DFT results

ZrTi2TaGe2 (#99), neutral tantalum vacancy, 24-atom cell, from the pure elements by DFT-PBEsol → formation energy 3.00 eV
VRh3 (#221), iron atom occupying a vanadium lattice site, 12.5% Fe by DFT (r2SCAN) → D(E) averaged from about 0.4 eV below to about 0.4 eV above EF 0.706 states/eV per atom, electron spin polarization in an energy window around EF 4.54 %, total magnetization of the cell 4.797 μ_B, maximum atom-resolved spin moment 3.509 μ_B
MoSTe (#59) by rVV10 → volume 22.9 Å^3/atom
Ca2Pd2In3, (110)-oriented film, about 8 Å thick (on the ordered crystal's own axes) by DFT-PBEsol → cell length a 5.627 Å, lattice constant b 7.443 Å, mean NN distance 2.736 Å, thickness between the outermost atoms 6.565 Å
WMoS2Te2 (Pm), neutral S-on-Te antisite (site 4 of 4), 24-atom cell by hybrid DFT (HSE06) → calculated widest band gap in the vicinity of the Fermi level 1.021 eV, calculated highest occupied to lowest unoccupied eigenvalue gap 1.021 eV
Ag2S(100) slab (#19), 8.8 Å film by hybrid DFT (HSE06) (remark: doubtful: it includes the strain energy of another functional's geometry) → surface energy -0.01 J/m^2
BaCaLa (P4/nmm), (100) surface, 7.8 Å film by r²SCAN+SOC → WF 2.58 eV
ordered In0.25Al0.75N (#6), neutral nitrogen vacancy (site 3 of 8), 32-atom cell, from the pure elements by DFT (r2SCAN) → formation energy 3.95 eV
NaBC(11-20) slab (#194), 7.0 Å film by r²SCAN+D3(BJ)-ATM → calculated energy gap 1.34 eV
Pt4Ni4Ga (#139) by PET-OMat-S (machine-learned potential) → bulk modulus B 208 GPa
Ti2WAl(110) slab (#225), 6.7 Å film by AM05 → WF 4.12 eV
y-Y2Si2O7, bismuth atom occupying a silicon lattice site (site 1 of 2), 1 in 8 by SCAN+rVV10 → total magnetization of the cell 1 μ_B, maximum atom-resolved spin moment 0.228 μ_B
Sn3Ge2Si (#119) by DFT-PBEsol → Hill shear modulus 31.87 GPa, polycrystalline Young's modulus (Hill) 80.14 GPa, elastic tensor component C11 100.9 GPa, elastic tensor component C12 25.25 GPa, elastic tensor component C13 39.47 GPa, elastic tensor component C33 85.18 GPa
InGa5TeS5 (#8) by r²SCAN+D3(BJ) → volume 24.0 Å^3/atom
Zr2IrPtSi2 (#31), neutral platinum-on-silicon antisite (next to 3 Ir, 1 Pt and 5 Zr), 24-atom cell, from the pure elements by PET-OMAD-S (machine-learned potential) → formation energy 1.46 eV
BaSr2Sc2O6 (#139), magnesium atom occupying a strontium lattice site, 1 in 6 by DFT-PBEsol → calculated widest band gap in the vicinity of the Fermi level 2.099 eV, calculated highest occupied to lowest unoccupied eigenvalue gap 2.099 eV
InGaTe3 (P21/c), (001) surface, 11.0 Å film by DFT-PBEsol → calculated energy gap 0.72 eV
La4GeBiTe2 (#10), molybdenum atom occupying a bismuth lattice site, 1 in 4 by PET-MAD-S 1.6 (machine-learned potential) → substitution energy E_sub 5.42 eV
Sc2Au3In (P-3m1) by v2-sregTM → D(E) averaged from about 0.4 eV below to about 0.4 eV above EF 0.512 states/eV per atom
ordered Ba0.5Sr0.5PbO2 (#65) by r²SCAN+rVV10 (remark: doubtful: the cell and its end members may not have kept one structure) → formation energy referenced to the Cmmm phases of Ba3SrO4 and Pb3SrO4 -28.43 meV/atom
BaSnO3 (#123), neutral oxygen vacancy (site 2 of 2), under -3% of biaxial strain in the (001) plane, 30-atom cell by HSE06@PBE → calculated widest band gap in the vicinity of the Fermi level 2.518 eV, calculated highest occupied to lowest unoccupied eigenvalue gap 2.518 eV [expt.: undoped BaSnO3 (cubic perovskite, Pm-3m): band gap = 3.17 eV (single crystal, 5 K, optical absorption)]
NaC2O2 (P21/c) by SCAN+rVV10 → calculated widest band gap in the vicinity of the Fermi level 2.926 eV, calculated highest occupied to lowest unoccupied eigenvalue gap 2.926 eV
CaZnGe (#157) by DFT (r2SCAN) → cell length a 6.956 Å, c 4.371 Å
Nb4N5(110) slab (#87), 4.8 Å film by hybrid DFT (HSE06) (remark: doubtful: it includes the strain energy of another functional's geometry) → surface energy 2.37 J/m^2
Ti2Pd2Ag (#127) by DFT-PBEsol → bulk modulus B 154 GPa
Cu2Bi2O2SSe (#99) by rVV10 → electron band mass 0.20 m0
Y4Pt4GaSn (P4/m) by PET-OMAD-S (machine-learned potential) (remark: doubtful: the cell and its end members may not have kept one structure) → formation energy referenced to the P4/mbm phases of Y2Pt2Sn and Y2Pt2Ga 2.145 meV/atom
SrPt2Ge(10-10) slab (#194), 3.8 Å film by DFT (r2SCAN) → surface energy 1.50 J/m^2
Cs2NaScH6, (110)-oriented film, about 9 Å thick by hybrid DFT (HSE06) → E_vac − E_CBM 1.75 eV
CrRh3 (P-6m2) by hybrid DFT (HSE06) → D(E) averaged from about 0.2 eV below to about 0.2 eV above EF 0.677 states/eV per atom, average band velocity magnitude at EF 5.660 10⁵ m/s
Co7Pd4Ni5 (#25), iron atom occupying a nickel lattice site (next to 2 Co, 8 Ni and 2 Pd), 20% Fe by BLYP → D(E) averaged from about 0.4 eV below to about 0.4 eV above EF 1.041 states/eV per atom, electron spin polarization in an energy window around EF -66.08 %, total magnetization of the cell 18.48 μ_B, maximum atom-resolved spin moment 2.616 μ_B
Ti3NbMn4 (#47), tantalum atom occupying a titanium lattice site (14-fold site), 1 in 12 by hybrid DFT (HSE06) → D(E) averaged from about 0.4 eV below to about 0.4 eV above EF 0.797 states/eV per atom